First-principles data

[PET-OMat-S (machine-learned potential)] ordered In0.5Sc0.5N (R3m, no. 160): lowest Γ-point phonon frequency excluding acoustic modes (imaginary reported as negative) = 105.6 cm-1
[PBE] β-FeB, +1.2% biaxial strain parallel to (100): calculated energy band gap = 0.00 eV; vs lab value: unstrained FeB (Pnma): band gap = 0 eV (a metal, no gap)
[optB86b-vdW] WMoS2Se2 (P-6m2, no. 187) (remark: doubtful): hole conductivity effective mass (directional harmonic mean) = 0.821 mₑ
[LDA] Sn2CuAu (P-3m1, no. 164) (remark: without LO-TO splitting): highest-frequency Γ mode without LO–TO splitting = 218 cm-1
[PBE+U] VNa6O5 (Cmcm, no. 63): formation energy per atom = -1.83 eV/atom
[PBEsol] vacancy-ordered double perovskite Rb2SnBr6 (Fm-3m), at 4 GPa: cell length a = 10.04 Å, density ρ = 5.040 g/cm³, average nearest-neighbor distance ⟨dNN⟩ = 2.792 Å, shortest Sn nearest-neighbour distance = 2.575 Å, longest center-to-vertex distance in the Sn coordination polyhedron = 2.575 Å, volumetric change = -15.47 %; vs lab value: Rb2SnBr6 (J1_1 (K2PtCl6 type), Fm-3m) at ambient pressure: a = 10.6 Å (diffraction)
[PBEsol] RbKNb2O6 (P4/mmm): bulk modulus = 189 GPa
[r²SCAN] Nb2Hf3C5 (R-3m, no. 166), at a pressure of 5 GPa: cell length a = 3.212 Å, unit-cell parameter c = 39.41 Å, density ρ = 11.05 g/cm³, average nearest-neighbor distance ⟨dNN⟩ = 2.263 Å, shortest C nearest-neighbour distance = 2.248 Å, longest center-to-vertex distance in the C coordination polyhedron = 2.294 Å
[PBE] coloradoite (HgTe): volume per atom = 36.7 A^3/atom; vs lab value: volume = 33.85 Å³/atom (diffraction)
[Tersoff (force field)] Ge3Si (P3m1), +1.5% biaxial strain in the (0001) plane: volume per atom = 22.5 A^3/atom
[HSE06@PBE] Ca2Nb2O7 (Fd-3m), +1% biaxial strain in the (110) plane: calculated energy band gap = 3.69 eV; vs lab value: unstrained Ca2Nb2O7 (phase not stated): band gap = 4.3 eV (powder)
[PBE] ReO3-type WO3, -2% biaxial strain parallel to (001): strain-induced change in total energy = 26.15 meV/atom, mean in-plane stress (negative in compression) = -14.83 GPa